Simulation summary

ZnInAsTe (R3m) was studied in PET-OMAD-S (machine-learned potential) (remark: without LO-TO splitting), where its ω_max(Γ) equals 223 cm^-1.
ordered MgS0.2Te0.8 (I-4m2) was studied in PET-OMAD-S (machine-learned potential) (remark: without LO-TO splitting), where its ω_max(Γ) equals 301 cm^-1.
Na2H2ClF3 (Pm) was studied in r2SCAN meta-GGA (remark: without LO-TO splitting), where its ω_max(Γ) equals 2188 cm^-1.
HfSi2C3 (P3m1) was studied in r2SCAN+D3(BJ)-ATM (remark: without LO-TO splitting), where its ω_max(Γ) equals 918 cm^-1.
Sn2AgNi2Pd (Cmmm) was studied in DFT (PBEsol) (remark: without LO-TO splitting), where its ω_max(Γ) equals 249 cm^-1.
SrAg2SiSTe3 (Cm) (on the lattice of BaAg2SiSTe3) was studied in HSE06 hybrid DFT (remark: without LO-TO splitting), where its ω_max(Γ) equals 500 cm^-1.
Within MEAM (force field), Cu3Pt2 (R-3m) (ε_biax = -1.2% in the (0001) plane) (remark: without LO-TO splitting) is found to have an ω_max(Γ) of 186 cm^-1.
PbAgBaNaSe4 (I-4) was studied in DFT (PBEsol) (remark: without LO-TO splitting), where its ω_max(Γ) equals 200 cm^-1.
Within rVV10, TiHf2Se4Te2 (P3m1) (+2.25% shear deformation between [11-20] and [0001]) (remark: without LO-TO splitting) is found to have an ω_max(Γ) of 265 cm^-1.
Experimentally, LaNbO4 (C2/c) has a highest zone-centre phonon of 803 cm⁻¹ (at room temperature, by Raman spectroscopy, on a polycrystal). tetragonal lanthanum niobate (+3% uniaxial deformation along [001]) was studied in r2SCAN meta-GGA (remark: without LO-TO splitting), where its ω_max(Γ) equals 809 cm^-1.
Cu3Al (Imm2) (on the lattice of Ag3Al) was studied in r2SCAN meta-GGA (remark: without LO-TO splitting), where its ω_max(Γ) equals 128 cm^-1.
Within HSE06 hybrid DFT, AgIrTi4 (P4/mmm) (remark: without LO-TO splitting) is found to have an ω_max(Γ) of 369 cm^-1.